Computed values

Crystal; Space group; Theory; Remark; Highest Γ-point phonon frequency [cm-1]; expt.
Pd7Cu2; C2/m; EAM (force field); without LO-TO splitting; 205; -
Li1 Se2 Yb1; R-3m, rhombohedral; HSEsol; without LO-TO splitting; 264; -
B4 Fe1 Pd3; Pmm2, orthorhombic; MACE-MPA-0 (machine-learned potential); without LO-TO splitting; 657; -
NbRuCo2; Amm2; PET-OMat-S (machine-learned potential); without LO-TO splitting; 262; -
GeGaBiSe; P3m1; BLYP+D3; "doubtful: it relaxed to a cell whose proportions differ from the given one's by over 8%; without LO-TO splitting"; 263; -
Fe3 Mn8 Nb1; P3m1, trigonal; SevenNet-0 (machine-learned potential); without LO-TO splitting; 318; -
Ca1 O6 V2; P-31m, trigonal; CHGNet 0.3.0 (machine-learned potential); without LO-TO splitting; 625; Ca1 O6 V2 (C2/m): highest zone-centre phonon = 958 cm⁻¹ (powder, Raman spectroscopy)
Co1 Pd4 Ru1 Si3; Amm2, orthorhombic; DFT-PBEsol; without LO-TO splitting; 408; -